First-principles data

CsVS2O8 (P-3), neutral native sulfur interstitial (S_{i}), supercell size: 36 atoms / r²SCAN+D3(BJ) / computed widest gap near the Fermi level 1.138 eV / computed gap between filled and empty levels 0.679 eV
ReGe5N6O3 (P1), far pair / hybrid DFT (HSE06) / computed widest gap near the Fermi level 1.918 eV / computed gap between filled and empty levels 1.590 eV / net spin moment of the cell 2 μB / largest spin moment on one atom 0.457 μB / interaction energy of the pair (negative for attraction) -0.068 eV
MgHgSn2P4 (I-4), As substituting for P, 1 in 16 / HISS / computed widest gap near the Fermi level 1.730 eV / computed gap between filled and empty levels 1.730 eV
alpha-cristobalite GeO2 (P41212), neutral O interstitial, 24-atom cell / hybrid DFT (HSE06) / computed widest gap near the Fermi level 4.469 eV / computed gap between filled and empty levels 4.469 eV [experimental value: undoped GeO2 (rutile, P42/mnm): band gap 4.68 eV]
CrHfCN (Cm), iron on the chromium site (FeCr), 1 in every 8 substituted / HISS (remark: doubtful: a hybrid seldom loses a moment, so this one has probably kept a false state from its start) / computed widest gap near the Fermi level 0.418 eV / computed gap between filled and empty levels 0.418 eV / net spin moment of the cell 0.000 μB / largest spin moment on one atom 2.912 μB
Zn8SSe7 (R3m) / DFT (PBEsol) / computed widest gap near the Fermi level 1.252 eV / computed gap between filled and empty levels 1.252 eV
MgCdSe2 (Pmc21), neutral Se vacancy (site 1 of 2), 32-atom cell / DD-r²SCANH / computed widest gap near the Fermi level 3.192 eV / computed gap between filled and empty levels 3.192 eV
AgCNS (Pnnm), selenium on the sulfur site (SeS), Se doping level: 12.5% / hybrid DFT (HSE06) / computed widest gap near the Fermi level 3.336 eV / computed gap between filled and empty levels 3.336 eV [experimental value: AgCNS (C2/c): band gap 3.4 eV (powder, nanostructure, diffuse reflectance)]
SnGeSi (I-4m2), carbon on the germanium site (CGe), C doping level: 10% / B1WC / computed widest gap near the Fermi level 0.718 eV / computed gap between filled and empty levels 0.718 eV
KHClI (Pm), neutral hydrogen vacancy (VH), supercell size: 32 atoms / hybrid DFT (HSE06) / computed widest gap near the Fermi level 2.914 eV / computed gap between filled and empty levels 1.885 eV / net spin moment of the cell 1 μB / largest spin moment on one atom 0.417 μB
Na2CS3 (C2/c), neutral carbon vacancy (VC), supercell size: 36 atoms / hybrid DFT (HSE06) / computed widest gap near the Fermi level 2.015 eV / computed gap between filled and empty levels 2.015 eV
21R-SiC (R3m) / vdW-DF / computed widest gap near the Fermi level 2.147 eV / computed gap between filled and empty levels 2.147 eV [experimental value: band gap 2.86 eV (21R, 4.2 K, indirect, exciton gap (exciton binding energy not added))]
Mg2PN3 (Cmc21), Sb substituting for P, 1 in 12 / B3LYP / computed widest gap near the Fermi level 4.992 eV / computed gap between filled and empty levels 4.992 eV [experimental value: undoped Mg2PN3 (Cmc21): band gap 5.3 eV (powder, N K-edge X-ray emission and absorption spectroscopy)]
LaTaO4 (Cmc21) / hybrid DFT (HSE06) / computed widest gap near the Fermi level 5.045 eV / computed gap between filled and empty levels 5.045 eV
YScAs2O8 (I-4m2) / hybrid DFT (HSE06) / computed widest gap near the Fermi level 5.939 eV / computed gap between filled and empty levels 5.939 eV
Ba4CoTaO8 (Cmmm), Cs substituting for Ba (site 2 of 2), 1 in 12 / hybrid DFT (HSE06) (remark: doubtful: the run may have ended in a false, metastable or unconverged electronic or spin state) / computed widest gap near the Fermi level 0.889 eV / computed gap between filled and empty levels 0.129 eV / net spin moment of the cell 7 μB / largest spin moment on one atom 2.254 μB
AgSbS2 (P-1), neutral antisite silver on the sulfur sublattice (AgS) (next to 2 Ag and 1 Sb), supercell size: 32 atoms / DFT (PBEsol) / computed widest gap near the Fermi level 0.575 eV / computed gap between filled and empty levels 0.000 eV [experimental value: undoped AgSbS2 (phase not stated): band gap 1.72 eV]
Y3CuSiSe7 (P63), neutral native selenium interstitial (Se_{i}), supercell size: 24 atoms / hybrid DFT (HSE06) / computed widest gap near the Fermi level 2.125 eV / computed gap between filled and empty levels 2.125 eV
MgCdZn4S6 (P3m1), neutral sulfur vacancy (VS) (site 4 of 6), supercell size: 36 atoms / DFT (r2SCAN) / computed widest gap near the Fermi level 2.123 eV / computed gap between filled and empty levels 2.123 eV
PbSnTe2 (R3m), neutral antisite tin on the lead sublattice (SnPb), supercell size: 28 atoms / hybrid DFT (HSE06) / computed widest gap near the Fermi level 0.787 eV / computed gap between filled and empty levels 0.787 eV
Hf2TiVO8 (Pmmm), neutral Ti-on-Hf antisite (site 2 of 2), 36-atom cell / hybrid DFT (HSE06) (remark: doubtful) / computed widest gap near the Fermi level 2.403 eV
CaV2O6 (C2/m) / r²SCANh / computed widest gap near the Fermi level 4.119 eV / computed gap between filled and empty levels 4.119 eV
CaNiF6 (R-3), chlorine on the fluorine site (ClF), 1 in every 24 substituted / hybrid DFT (HSE06) / computed widest gap near the Fermi level 2.924 eV / computed gap between filled and empty levels 2.924 eV
Ga5AlP6 (P-4m2), neutral antisite aluminum on the gallium sublattice (AlGa) (site 2 of 3), supercell size: 48 atoms / hybrid DFT (HSE06) / computed widest gap near the Fermi level 2.269 eV / computed gap between filled and empty levels 2.269 eV
Sr2CoZnO2Se2 (Cm), fluorine on the oxygen site (FO) (next to 1 Zn), 1 in every 8 substituted / DFT (r2SCAN) / computed widest gap near the Fermi level 0.745 eV / computed gap between filled and empty levels 0.000 eV
Cu2MoO5 (C2/m) / DFT (PBEsol) / computed widest gap near the Fermi level 1.792 eV / computed gap between filled and empty levels 0.000 eV
SnGeSi6 (P3m1) / B1WC / computed widest gap near the Fermi level 0.594 eV / computed gap between filled and empty levels 0.594 eV
AgC4N3 (Ima2), Cl substituting for N (site 2 of 2), 1 in 12 / SG4 / computed widest gap near the Fermi level 1.738 eV / computed gap between filled and empty levels 1.738 eV
In2Cu2Hf3Se8 (P-1), tellurium on the selenium site (TeSe) (site 3 of 4), 1 in every 16 substituted / hybrid DFT (HSE06) / computed widest gap near the Fermi level 0.928 eV / computed gap between filled and empty levels 0.928 eV
CsK2Br3 (P-3m1), selenium on the bromine site (SeBr) (next to 6 K), 1 in every 12 substituted / HISS / computed widest gap near the Fermi level 2.420 eV / computed gap between filled and empty levels 2.299 eV / net spin moment of the cell 1 μB / largest spin moment on one atom 0.833 μB
orthorhombic ZnSiN2 (Pna21), S substituting for N (site 2 of 2), 1 in 16 / mBEEF / computed widest gap near the Fermi level 3.443 eV / computed gap between filled and empty levels 0.000 eV
GaAl3P3Sb (R3m), As substituting for P, 16.7% As / SCAN / computed widest gap near the Fermi level 0.820 eV / computed gap between filled and empty levels 0.820 eV